* Hf2CoNi3Si4 [C222], +1.5% biaxial strain in the (001) plane, other dimensions held: PBE average nearest-neighbor distance 2.400 Å, minimum first-shell coordination distance d_min of Ni 2.282 Å, first-shell Ni bond distance (max.) 2.293 Å
* rhombohedral In₂GaAlS₆ [R3]: MACE-MPA-0 (machine-learned potential) elastic constant C44 11.47 GPa
* trigonal RuCoNiSi₆ [P3m1]: PBEsol DOS within ~0.2 eV of E_F 0.384 states/eV per atom
* trigonal In₄TeSeS₂ [P3m1], ordered, space group P3m1, 25% unlike pairs: LDA (remark: doubtful: it includes the strain energy of another functional's geometry) energy difference ΔE with respect to the P3m1 arrangement having 12% dissimilar-atom pairs 0.589 meV/atom
* γ-CuBr: GW (G0W0@PBE) computed minimum direct energy gap 1.236 eV; vs lab value: band gap 2.98 eV (zincblende)
* KF [Fm-3m]: LDA computed electronic band gap 6.34 eV; vs lab value: band gap 11.0 eV (NaCl structure, approximate value)
* cubic Co [Fm3̄m], in the ferromagnetic phase: PBE net magnetic moment μ 1.62 Bohr magnetons per atom; vs lab value: Co (close-packed cubic, Fm-3m): saturation moment per atom 1.7 μB
* orthorhombic ZrTiO₄ [Cmmm], +3% [001] uniaxial strain: MACE-MPA-0 (machine-learned potential) energy difference ΔE with respect to the unstrained lattice 9.320 meV/atom, uniaxial tensile stress (negative in compression) 8.271 GPa
* orthorhombic MgTa₂O₆ [Cmmm]: SevenNet-0 (machine-learned potential) formation energy per atom -2.86 eV per atom
* cubic YAg₃B [Pm3̄m]: PET-OMat-S (machine-learned potential) incompressibility 97 GPa
* orthorhombic FeB [Pnma]: LDA net magnetic moment μ 0.53 Bohr magnetons per atom; vs lab value: saturation moment per atom 0.549 μB (powder, magnetometry)
* trigonal YLiOSe [P3m1]: PBE wavenumber of the lowest-lying optical phonon at the Brillouin zone centre (negative if imaginary) 88.78 cm-1, average electronic part of the relative permittivity 4.974, n_avg (long-wavelength limit, mean over directions) 2.230
* tetragonal In₄Ga₃AlN₈ [P4̄], (001)-plane biaxial strain: +3%, cell clamped out of plane: PBEsol average nearest-neighbor distance 2.033 Å, minimum first-shell coordination distance d_min of In 2.177 Å, first-shell In bond distance (max.) 2.194 Å
* monoclinic SnSi₅C₄Ge₂ [Cm]: r2SCAN formation energy per atom 0.34 eV per atom
* cubic Cu₂O [Pn3̄m]: PBE cell volume per atom 13.2 Å³ per atom; vs lab value: volume 12.96 Å³/atom (diffraction)
* NiAs-type MnSb [P63/mmc]: PBE net magnetic moment μ 1.59 Bohr magnetons per atom; vs lab value: saturation moment per atom 1.76 μB (extrapolated to 0 K)